When BiO6Sr2Ti (Fm-3m, No. 225) is calculated with GGA-PBEsol, the density of states within about 0.2 eV of the Fermi energy is 0.198 states/eV per atom.
When HgAg3 (Pm-3m) is calculated with PET-OMAD-S (machine-learned potential) (remark: without LO-TO splitting), the ω_max(Γ) is 154 cm^-1.
We ran r²SCAN on Ba2NbO6Ru (P4/mmm, No. 123) (+3% uniaxial strain along [110]) and found that its lattice parameter a is 4.115 angstrom, its lattice constant c is 8.033 angstrom, its crystal density is 6.899 g cm⁻³, its mean nearest-neighbour (NN) spacing is 2.170 angstrom, its minimum distance from O to its nearest neighbors is 1.949 angstrom and its largest O–ligand distance in the first coordination shell is 2.067 angstrom.
When CdTe4Y2 (Fd-3m, No. 227) (at 1.5 GPa) is calculated with DFT-LDA, the lattice parameter a is 12.16 angstrom, the crystal density is 5.913 g cm⁻³, the mean nearest-neighbour (NN) spacing is 2.801 angstrom and the average nearest-neighbor distance at the 4-coordinate Te site is 2.922 angstrom.
We ran GGA-PBE on a nanosheet of S6TiWZr and found that its density of states within about 0.2 eV of the Fermi energy is 0.592 states/eV per atom.
We ran GGA-PBE on AgI2Rb (P-3m1, No. 164) and found that its mean atomic volume is 38.7 Å3/atom.
We ran MACE-MPA-0 (machine-learned potential) on Cr6IrN2Ru (P4/mmm, No. 123) (+2% biaxial strain in the (001) plane) and found that its strain energy Es is 11.62 meV atom⁻¹ and its average in-plane stress (tensile positive) is 7.946 GPa.
We ran GGA-PBEsol on KO3Sb (Pnma, No. 62) (-1.2% biaxial strain in the (100) plane) and found that its lattice parameter a is 5.661 angstrom, its cell length b is 7.870 angstrom, its lattice constant c is 5.573 angstrom, its crystal density is 5.587 g cm⁻³, its mean nearest-neighbour (NN) spacing is 2.113 angstrom and its minimum distance from Sb to its nearest neighbors is 1.973 angstrom.
When EuTiO3 (Pm-3m) is calculated with GGA-PBEsol, the largest single-site spin moment (m_max) is 6.493 μ_B.
When Al2HfMgO6 (P4/mmm, No. 123) is calculated with MACE-MPA-0 (machine-learned potential), the lowest optical-branch frequency at the BZ center (negative for an imaginary mode) is -199.7 cm^-1.
When NdBO3 (Pnma) (at 3 GPa) is calculated with HSE, the largest single-site spin moment (m_max) is 2.898 μ_B.
When orthorhombic tridymite (O2Si) (C2221, No. 20) (+2% uniaxial strain along [010]) is calculated with Tersoff (force field), the mean atomic volume is 15.7 Å3/atom. As measured, unstrained O2Si (C2221) has a volume of 15.08 Å³/atom (diffraction).
We ran GGA-PBEsol on Au10BiSn (C2, No. 5) (-0.8% uniaxial strain along [100]) and found that its density of states within about 0.4 eV of the Fermi energy is 0.307 states/eV per atom.
We ran PBE0@PBE on hexagonal CdTe (P63mc, No. 186) (+1% uniaxial strain along [1-100]) and found that its calculated band gap Eg is 2.21 eV. In the lab, CdTe (P63mc) shows a band gap of 1.47 eV (film, UV-Vis absorption).
When SnSi4C5 (R3m) (-1.5% biaxial strain in the (0001) plane) is calculated with GGA-PBEsol, the hole effective mass mh* harmonically averaged over directions is 0.601 m_0, the strain energy Es is 8.560 meV atom⁻¹ and the average in-plane stress (tensile positive) is -8.130 GPa.
When ordered Si0.5Ge0.5 (P21, No. 4) is calculated with r²SCAN, the ΔEf is 0.01 eV per atom.